Simulation summary

Ag2Ga2SSe3 (C2), -0.8% biaxial strain in the (001) plane by SevenNet-0 (machine-learned potential) → lowest Γ-point phonon frequency excluding acoustic modes (imaginary reported as negative) 31.14 cm-1
HfZr2Pd (P4/mmm, no. 123) by PET-OMat-S (machine-learned potential) → shear modulus (VRH average) 39.68 GPa, Young's modulus (Voigt–Reuss–Hill average) 106.6 GPa, C11 167.7 GPa, C12 79.06 GPa, C13 101.7 GPa, C33 123.3 GPa
TiSn3S6Se2 (C2/m, no. 12) by GGA-PBEsol → lowest Γ-point phonon frequency excluding acoustic modes (imaginary reported as negative) -73.93 cm-1
AlNiCu (Imma, no. 74) by GGA-PBEsol (remark: doubtful: two programs disagree under PBEsol) → directionally averaged bare plasma frequency 4.494 eV
ScCuNiSn (F-43m, no. 216) by PET-OMat-S (machine-learned potential) → V/N 15.8 Å^3/atom
TaVNbRu (P4mm, no. 99) by optB88-vdW → V/N 15.9 Å^3/atom
CaAl2ZrO6 (R3) by MACE-MPA-0+D3(BJ) (machine-learned potential) → shear modulus (VRH average) 95.75 GPa, Young's modulus (Voigt–Reuss–Hill average) 238.2 GPa, C11 361.3 GPa, C12 152.5 GPa, C13 67.23 GPa, C33 195.7 GPa
Al2Pt (I4/mcm, no. 140) by r²SCAN → V/N 16.1 Å^3/atom [experiment: Al2Pt (Fm-3m): volume 17.20 Å³/atom (diffraction)]
delafossite AgAlO2 (R-3m, no. 166), (10-10) in-plane biaxial strain of +2.4% by B1WC → V/N 11.2 Å^3/atom [experiment: unstrained AgAlO2 (P63/mmc): volume 11.09 Å³/atom (diffraction)]
Al4P2AsSb (Amm2, no. 38) by GGA-PBEsol → formation energy per atom -0.37 eV/atom
ScZrZnCd (I4/mmm, no. 139), at the lattice parameters of YZrZnCd by r²SCAN → lowest Γ-point phonon frequency excluding acoustic modes (imaginary reported as negative) 73.54 cm-1
Hf4CN2 (I-4m2, no. 119) by PET-MAD-S 1.6 (machine-learned potential) → shear modulus (VRH average) 146.8 GPa, Young's modulus (Voigt–Reuss–Hill average) 350.9 GPa, C11 428.8 GPa, C12 74.81 GPa, C13 76.22 GPa, C33 411.8 GPa
Ta2Se (P4/nmm) by rVV10 → formation energy per atom -0.39 eV/atom
NaRuPb2O6 (R3, no. 146) by HSE06 (remark: doubtful: it relaxed to a cell whose proportions differ from the given one's by over 8%) → calculated energy gap 0.74 eV
SrMgAgZn (R3m) by MACE-MPA-0 (machine-learned potential) → bulk modulus 28 GPa
TaIrPtZn (I-4m2, no. 119) by GGA-PBEsol → formation energy per atom -0.58 eV/atom